First-principles data

titanium dibromide (space group P63mc) by hybrid DFT (HSE06) -> theoretical smallest direct band-gap energy Eg,dir 2.78 eV
BiInSe3 (space group Cmc21) by hybrid DFT (HSE06) -> theoretical smallest direct band-gap energy Eg,dir 1.89 eV, bandgap calculated with spin–orbit coupling (SOC) 1.15 eV, theoretical direct band gap with SOC 1.54 eV [measured: BiInSe3 (alloy, R-3m): band gap 0.85 eV (film, optical)]
Na3Ta2NbN6 (space group C2/m) by hybrid DFT (HSE06) -> theoretical smallest direct band-gap energy Eg,dir 2.43 eV, bandgap calculated with spin–orbit coupling (SOC) 2.05 eV, theoretical direct band gap with SOC 2.43 eV
SrPuO4 (space group C2/m) by hybrid DFT (HSE06) -> theoretical smallest direct band-gap energy Eg,dir 1.76 eV
C30H28Co2N6O10 (space group P-1) by hybrid DFT (HSE06) -> theoretical smallest direct band-gap energy Eg,dir 3.66 eV
NaLi2TlI4 (space group I-42m) by hybrid DFT (HSE06) -> theoretical smallest direct band-gap energy Eg,dir 4.19 eV, bandgap calculated with spin–orbit coupling (SOC) 3.43 eV, theoretical direct band gap with SOC 3.78 eV
Rb2WAs2O9 (space group P-1) by DFT (r2SCAN) -> theoretical smallest direct band-gap energy Eg,dir 3.91 eV, bandgap calculated with spin–orbit coupling (SOC) 3.83 eV
YCuS2 (space group Pnma) by hybrid DFT (HSE06) -> theoretical smallest direct band-gap energy Eg,dir 2.75 eV, bandgap calculated with spin–orbit coupling (SOC) 2.67 eV